Calculated properties

Compound & Space group & Functional & Result & measured \\
\hline
EuPO4 & P21/c & HSE06 hybrid DFT & unit-cell parameter a 6.352 Å; b 6.897 Å; lattice constant c 8.031 Å; ∠(a, c) 126.01 ° & b = 6.862 Å (diffraction, on the paper's own axes) \\
GaHfNi$_{2}$ & Fm$\bar{3}$m & PBE+D3 & unit-cell parameter a 6.023 Å & a = 6.045 Å (diffraction) \\